DFT results

Compound  Space group  Case  Theory  Remark  Result  experiment
AgCuF6  R-3  -  mTASK  -  largest spin moment on one atom 1.015 μB  -
CeCrS3  Pnma  -  DFT (PBEsol)  -  largest spin moment on one atom 2.573 μB  -
Cd3ZnSn2O8  Imm2  Sn-site Al, 1 out of 4  DFT (PBEsol)  -  largest spin moment on one atom 0.156 μB  -
YMoO3  Pnma  (100) face, film thickness 8.8 Å  HSE12s  not the ground state  largest spin moment on one atom 1.940 μB  -
chromium silicon telluride  R-3  ultrathin sheet, layer number N = 1  r2SCAN+D3(BJ)  -  largest spin moment on one atom 3.321 μB  -
m-zirconium oxide  -  Zr-site W, 1 out of 8  SCAN  doubtful: differences from other cells or methods may come from unequal k-meshes, smearings or other settings  largest spin moment on one atom 1.450 μB  -
Li2NiO3  C2/m  (010) face, film thickness 8.4 Å  HSE06 hybrid DFT  -  largest spin moment on one atom 1.028 μB  -
L21 ZrCo2Al  -  (110) face, film thickness 4.2 Å  HSE12s  -  largest spin moment on one atom 1.845 μB  -
tungstic oxide  P-421m  W-site Au, 1 out of 8  r2SCAN meta-GGA  -  largest spin moment on one atom 0.115 μB  -
Ra2AsI  R-3m  neutral interstitial I, 28-site supercell  B3LYP  doubtful: differences from other cells or methods may come from unequal k-meshes, smearings or other settings  largest spin moment on one atom 0.324 μB  -
K2H2AlOF5  Cmcm  Al-site Sn, 1 out of 4  HSE06 hybrid DFT  doubtful: differences from other cells or methods may come from unequal k-meshes, smearings or other settings  largest spin moment on one atom 0.255 μB  -
HfTiV2O8  Pm  -  LDA+U  -  largest spin moment on one atom 1.033 μB  -
olivine-type cobalt(III) phosphate  -  -  r2SCAN+rVV10  not the ground state  largest spin moment on one atom 3.030 μB  ordered moment = 3.1 μB (for Co, neutron powder diffraction)
LiFeSiO4  Pc  neutral O vacancy (site 3 of 4), 28-site supercell  r2SCAN meta-GGA  -  largest spin moment on one atom 3.900 μB  -
HfCrRuAl  F-43m  (110) surface, 11.0 Å film  AM05  -  largest spin moment on one atom 3.092 μB  -
LiNiSO4F  P-1  -  r2SCAN meta-GGA  -  largest spin moment on one atom 1.731 μB  -
Hf2CrN3  Immm  (001) face, film thickness 4.6 Å  DFT (PBEsol)  -  largest spin moment on one atom 2.295 μB  -
Li2TlMnBr6  P-1  (100) face, film thickness 5.2 Å  HSEsol  -  largest spin moment on one atom 4.048 μB  -
Ca5MnP4  Cm  (010) face, film thickness 6.1 Å  r2SCAN+rVV10  not the ground state  largest spin moment on one atom 4.043 μB  -
CdCl2-type CoCl2  R-3m  -  r2SCAN+SOC  -  largest spin moment on one atom 2.623 μB; largest orbital moment on one atom, in size 0.084 μB  ordered moment = 3 μB (for Co, neutron diffraction)
SrCoAsO6  P312  (11-20) face, film thickness 9.7 Å  PBEsol+U  -  largest spin moment on one atom 1.338 μB  -
CaFeO2Cl  C2/m  -  GAM  not the ground state  largest spin moment on one atom 3.995 μB  -
MnBi2GeS6  R3  -  r2SCAN+rVV10  not the ground state; doubtful: the moment doesn't fit the electron count, so bands are partly filled on this k-mesh  largest spin moment on one atom 3.451 μB  -
CeAl2Ge2  P-3m1  neutral Ce vacancy, 30-site supercell  BEEF-vdW  -  largest spin moment on one atom 0.985 μB  -
LiFeTi2O6  R3  -  MS2  not the ground state  largest spin moment on one atom 4.059 μB  -
La2MnAuN  P4/mmm  -  HISS  -  largest spin moment on one atom 3.791 μB  -
CsH4AlO2F4  C2/c  neutral H vacancy (site 2 of 2), 24-site supercell  r2SCAN+D3(BJ)-ATM  doubtful: differences from other cells or methods may come from unequal k-meshes, smearings or other settings  largest spin moment on one atom 0.417 μB  -
vanadium(III) fluoride  Pnma  -  r2SCAN meta-GGA  -  largest spin moment on one atom 1.649 μB  -
Tl2MnCl2Br4  I4/mmm  neutral Cl interstitial, 36-atom cell  DFT (PBEsol)  -  largest spin moment on one atom 2.830 μB  -
CrGaB2O6  R-3  -  LAK  -  largest spin moment on one atom 2.876 μB  -
strontium orthostannate  Cmce  Sn-site W, 1 out of 4  r2SCAN meta-GGA  doubtful  largest spin moment on one atom 1.026 μB  -
gadolinium oxytelluride  I4/mmm  (101) face, film thickness 11.2 Å  EV93  -  largest spin moment on one atom 6.751 μB  -